Calculated properties

At the rev-vdW-DF2 level, GeVCSn (space group R3m, rhombohedral) shows a volume of 17.9 Å³/atom. According to DFT (PBEsol), ordered HgSe₀.₂₅Te₀.₇₅ (space group R3m, rhombohedral) (-1.5% biaxial strain parallel to (0001)) has a volume of 32.6 Å³/atom. According to PET-OMAD-S (machine-learned potential), cubic perovskite lead metastannate (space group Pm3̄m, cubic) has a volume of 13.5 Å³/atom. In experiments on PbSnO3 (Fd-3m), the volume is 15.39 Å³/atom (diffraction). According to DFT (PBE), NdS (space group Fm-3m) (-2% biaxial strain in the (001) plane) has a volume of 23.3 Å³/atom. As measured, unstrained NdS (Fm-3m) has a volume of 23.33 Å³/atom (diffraction). According to GFN1-xTB (tight binding), VTiC₂ (space group R3̄m, rhombohedral) has a volume of 9.1 Å³/atom. According to DFT (PBE), Ni2CuSn (space group P4/mmm) (P4/mmm order with 67% unlike pairs) has a volume of 13.6 Å³/atom. When Ni2CuSn (Fm-3m) is measured, the volume is 13.05 Å³/atom (diffraction). According to GFN1-xTB (tight binding), ordered InP₀.₆As₀.₄ (space group R3m, rhombohedral) (under uniaxial strain of +1.5% in the [0001] direction) has a volume of 27.3 Å³/atom. At the DFT (PBEsol) level, AlBNAs (space group R3m) (-0.75% biaxial strain in the (10-10) plane) shows a volume of 12.2 Å³/atom. At the DFT (PBEsol) level, Sn₄Ge₅C (space group R3m, rhombohedral) shows a volume of 25.3 Å³/atom. At the DFT (PBE) level, TlGeI₃ (space group P2₁/m, monoclinic) shows a volume of 42.2 Å³/atom. At the DFT (PBEsol) level, MoHfN₂ (space group P6̄, hexagonal) (under uniaxial strain of +3% in the [0001] direction) shows a volume of 11.6 Å³/atom. According to PET-OMat-S+D3(BJ) (machine-learned potential), ordered Cd₀.₅Hg₀.₅Cu₂SiSe₄ (space group Pm, monoclinic) has a volume of 22.2 Å³/atom. According to revPBE, ordered Ta₀.₅Nb₀.₅Fe₂In (space group R3̄m, rhombohedral) (+1.2% biaxial strain parallel to (0001)) has a volume of 15.0 Å³/atom. According to r2SCAN meta-GGA, Pb2NbZrO6 (space group P4/mmm) has a volume of 13.9 Å³/atom. At the r2SCAN meta-GGA level, cesium germanium chloride (space group R3m, rhombohedral) shows a volume of 32.1 Å³/atom. According to r2SCAN meta-GGA, Ni3Sn2Sb2 (space group C2/m) (-1.5% uniaxial strain along [001]) has a volume of 18.0 Å³/atom.